Ga4Al2O9 in P-3c1; r2SCAN meta-GGA; formation energy -2.47 eV atom⁻¹
Li4TaO5 in I4/m, No. 87; r2SCAN meta-GGA; density 5.31 g/cm³; formation energy with respect to competing phases 110 meV per atom; cohesive energy (E_coh) 5.22 eV atom⁻¹; DOS at EF 0.21 per eV per atom
Ni8Al in I4/mmm, No. 139; r2SCAN meta-GGA; net magnetization 0.45 μ_B/atom
MnGaSn in I4/mmm, No. 139; r2SCAN meta-GGA; mean E_vac for a set of vacancies 0.95 eV
LiNiFeO4 in C2/c, No. 15; r²SCAN+U; volume per atom 9.8 Å³/atom
Y3Se2 in R-3m, No. 166; r2SCAN meta-GGA; net magnetization 0.16 μ_B/atom
Fe5(PO4)4 in P-1, No. 2; r2SCAN meta-GGA; density 3.62 g/cm³; formation energy with respect to competing phases 1 meV per atom; cohesive energy (E_coh) 5.36 eV atom⁻¹
TeSeO4(10-1) slab in Ima2, No. 46; r2SCAN meta-GGA; surface energy γ 0.40 J m-2
Ge5TeSe4 in Cm, No. 8; G0W0@r²SCAN (with r²SCAN's spin-orbit coupling added); theoretical G0W0+SOC direct band gap 0.83 eV; theoretical minimum direct gap minus fundamental gap from G0W0 with spin-orbit coupling 0.26 eV
Ca4Ni3(CN)2C in C2/m, No. 12, N_i; r2SCAN meta-GGA; binding energy of a single interstitial N atom 0.81 eV; relaxation volume of one N interstitial 14.0 Å^3; change in total magnetization of the cell upon insertion of one N atom 0.00 Bohr magnetons
Cs3CuS2(10-10) slab in R-3c, No. 167; r²SCAN+rVV10; surface energy γ 0.35 J m-2
Gd3Y5O12 in P1, No. 1, Be_i; r2SCAN meta-GGA; relaxation volume of one Be interstitial 10.7 Å^3; change in total magnetization of the cell upon insertion of one Be atom 2 Bohr magnetons
IrMoSb4C6O6F26 in P1; HSE06 hybrid DFT; theoretical minimum direct energy gap 2.26 eV
LiRh in P-6m2, No. 187; r²SCAN+rVV10 (remark: the magnetic order is undecided); net magnetization 0.00 μ_B/atom
SrCa3Cu(101) slab in P21/m, No. 11; r2SCAN meta-GGA; workfunction 2.86 eV
Zr5Ge2As2 in Cmce, No. 64; r2SCAN meta-GGA; shear modulus 45 GPa; Young's modulus 121 GPa
K2Cd3GeP4(0001) slab in P-3m1, No. 164; r2SCAN meta-GGA; surface energy γ 0.45 J m-2
HfVGa in I4/mmm, No. 139; DFT (PBEsol); density 10.14 g/cm³; DOS at EF 0.84 per eV per atom
NbPtGe(012) slab in Pnma, No. 62; r2SCAN meta-GGA; workfunction 4.52 eV
Zr3TaN4 in R-3m, No. 166; r2SCAN meta-GGA; shear modulus 161 GPa; Young's modulus 406 GPa
cubic spinel cadmium indate; a fit to the RPA's screening (on r²SCAN's bands); range-separation parameter μ 1.37 Å⁻¹
Nb2PdSe6 in C2/m; DFT (PBEsol); bulk modulus K 33 GPa
Sr6Co4O13 in Cmmm, No. 65; r2SCAN meta-GGA; theoretical Eg 0.35 eV
CsGaP(011) slab in Immm, No. 71; r²SCAN+rVV10; workfunction 2.94 eV
Zn3In2S6 in P3m1, No. 156; an optimally tuned hybrid with spin-orbit coupling; theoretical Eg 1.08 eV; vs experiment: optical gap 2.74 eV (extrapolated as for an indirect gap, at room temperature, by diffuse reflectance, on a powder)
D0a MoNi3; r2SCAN meta-GGA; formation energy -0.06 eV atom⁻¹
HfOS in P213; HSE06 hybrid DFT; net magnetization 0.00 μ_B/atom
Cd4TeSe3 in P-43m, No. 215; r²SCAN+rVV10; elongation ratio of the Wulff shape 1; equilibrium crystal shape (ECS) flatness 1; weighted surface energy of the Wulff shape 0.439 J m-2; formation energy ΔEf for a 5 nm crystallite -0.556 eV atom⁻¹; Wulff shape sphericity Ψ 0.92
ScO2 (scandium dioxide) in C2/m, No. 12; r²SCAN+rVV10; splitting between the lowest and next conduction bands at the conduction band minimum 0.55 eV; minimum VB1–VB2 splitting over states near the VBM 0.00 eV; hole effective mass in the lightest direction 1.40 m_e; mh* along the heaviest direction 10.26 m_e; splitting between the spin-up and spin-down valence band maxima 0.00 eV; splitting between the top two valence bands at the VBM 0.05 eV
Ba2Mg2Al15 in R-3m, No. 166; r2SCAN meta-GGA; net magnetization 0.00 μ_B/atom
Ag16Ga8Al8OSe31 in P1, No. 1; r2SCAN meta-GGA; net magnetization 0.00 μ_B/atom
Y2HfN3(010) slab in Immm, No. 71; r2SCAN meta-GGA; H2 adsorption energy ΔE_ads in the molecular state from r2SCAN -0.11 eV